Within HSE06, Na3TeF (Pm-3m) (-2.4% biaxial strain in the (001) plane, other dimensions held) is found to have a computed min. direct gap of 3.617 eV, a strain energy of 6.217 meV atom⁻¹ and a mean in-plane stress σ_∥ (positive = tensile) of -2.148 GPa.

Within LC-ωPBE, NaBiS2 (sodium bismuth disulfide) (R3m, No. 160) is found to have a computed min. direct gap of 6.679 eV. As measured, NaBiS2 (alloy, Fm-3m) has a band gap of 1.4 eV (nanostructure, optical absorption).

Within MS2, As2 Na4 Zn1 (R-3m, No. 166) ((0001) biaxial strain, ε = -0.8%) is found to have a computed min. direct gap of 1.046 eV.

Within r2SCAN, Au1 O2 Rb1 (Cmcm, No. 63) is found to have a computed min. direct gap of 2.240 eV.